Calculated properties

PBEsol predicts that a (111) film of Na2S (about 11 Å thick, with Li for the outermost Na) has a mean distance to the nearest neighbour of 2.771 Å, a height between the outermost atoms of 8.603 Å and a distance from a replaced site to the nearest atom of the rest of the film of 2.713 Å.
vdW-DF-cx predicts that the AlBN2(11-20) surface [P3m1] (t_film = 7.1 Å) has an electron affinity of 2.92 eV.
PBE predicts that the Zintl phase TlNa(001) surface (t_film = 17.3 Å) has a mean distance to the nearest neighbour of 3.333 Å, a distance between the film's outermost nuclei of 15.81 Å and a shortest distance between two atoms of 3.307 Å.
rev-vdW-DF2 predicts that a 2D sheet of ordered CrCl1.5Br1.5 [R3] (2 ML) (remark: doubtful) has an electron affinity of 4.77 eV.
PBEsol predicts that Hf4N3 [I4/mmm] has a density of states within about 0.2 eV of the Fermi level of 0.430 states/eV per atom.
LDA gives H-phase AlTi2C a density of states within about 0.4 eV of the Fermi level of 0.393 states/eV per atom.
PBEsol predicts that W2MoSi6 [I4/mmm] has a density of states within about 0.2 eV of the Fermi level of 0.088 states/eV per atom, a shear modulus (Hill average) of 196.9 GPa, a Young's modulus (Hill average) of 458.9 GPa, an elastic constant C11 of 432.5 GPa, an elastic constant C12 of 126.2 GPa and an elastic constant C13 of 98.96 GPa.
PBEsol+D3(BJ) predicts that the sphalerite ZnSe(110) surface (t_film = 12.0 Å) has an electron affinity of 3.92 eV. As measured, the (110) surface of ZnSe (F-43m) has an electron affinity of 4.12 eV ((110) face, photoemission ionisation energy minus band gap).
PBE predicts that the L12 Ir3Sc(111) surface (t_film = 6.7 Å) has a density of states within about 0.2 eV of the Fermi level of 0.965 states/eV per atom.
MEAM (force field) predicts that the hcp Pd(0001) surface (t_film = 9.1 Å) has a surface energy of 1.38 J/m². In the lab, Pd (fcc, Fm-3m) shows a mean surface energy of 2.1 J/m².
LDA gives the (100) surface of RbGaF4 [I-4m2] (3.7 Å film) an ionization potential of 7.99 eV.
LDA predicts that a neutral S-on-N antisite in Na4MnN2S [P4/mmm] (32-atom cell) has a density of states within about 0.4 eV of the Fermi level of 0.292 states/eV per atom.
PBE0 predicts that the TiGeO4(010) surface [Cmmm] (t_film = 9.6 Å) has an ionization potential of 9.03 eV.
PBE predicts that the GaIn4P3Sb2(11-20) surface [R3m] (t_film = 8.5 Å) (remark: doubtful: it includes the strain energy of another functional's geometry) has a surface energy of 0.34 J/m².
TPSS predicts that the neutral hafnium vacancy (site 2 of 2) in ordered Hf0.75Zr0.25O2 [P2/m] (supercell of 24 atoms) has a net spin moment of the cell of 3.999 μB and a largest spin moment on one atom of 0.587 μB.
PBE predicts that a neutral gallium antisite on the indium site in GaInNSb [R3m] (28-site supercell, all Δμ = 0 relative to the elemental phases) (remark: doubtful: it includes the strain energy of another functional's geometry) has a formation energy of -0.09 eV.